Nd5Co21B4 (P6/mmm): theory against experiment

Lattice constant c: calculated: DFT-PBE 17.56 Å | experiment: 17.652 Å (diffraction)
Lattice constant a: calculated: DFT-PBE 5.085 Å | experiment: 5.099 Å (298 K)
Volume: calculated: DFT-r2SCAN 13.05 Å³/atom; DFT-PBE 13.11 Å³/atom | experiment: 13.25 Å³/atom (diffraction)